| Crystal | Symmetry | Functional | Result | observed |
|---|---|---|---|---|
| ScCo2 | Fd-3m | optB88-vdW | spin magnetic moment μS on the scandium atom 0.20 μB; spin magnetic moment μS on the cobalt atom 0.99 μB | - |
| Sc2Al | No. 194 | BEEF-vdW | spin magnetic moment μS on the scandium atom 0.10 μB | - |
| MgZn2-type ScFe2 | - | DFT (PBE) | spin magnetic moment μS on the scandium atom 0.38 μB; spin magnetic moment μS on the iron atom 1.70 μB | - |
| ScNi2 | No. 227 | RPBE | spin magnetic moment μS on the scandium atom 0.00 μB; spin magnetic moment μS on the nickel atom 0.00 μB | - |
| hcp scandium | - | r2SCAN0 | spin magnetic moment μS on the scandium atom 0.49 μB | - |
| hexagonal Sc3In | - | revPBE | spin magnetic moment μS on the scandium atom 0.37 μB | ordered moment = 0.045 μB (for Sc, zero-field magnetization extrapolated to T = 0) |